crystal & space group & measured & theory & result \\
\hline
UCoIrAlSi & P4/nmm & - & r²SCAN & E$_{f}$ -0.71 eV atom⁻¹ \\
MgBeTe$_{2}$ (magnesium beryllium telluride) & I-42d & - & an optimally tuned hybrid (PBE-based, with a spin-orbit correction) & calculated E$_{g}$^dir − E$_{g}$ (optimally tuned hybrid) 0.00 eV \\
TlReO4 & Cmcm & TlReO4 (P21/c): volume = 18.22 Å³/atom (diffraction) & r²SCAN & atomic volume 20.4 Å^3/atom \\
RbCdCl$_{3}$ (rubidium cadmium chloride) & P4/mmm & - & r2SCAN+rVV10 & magnetization M 0.00 μB/atom \\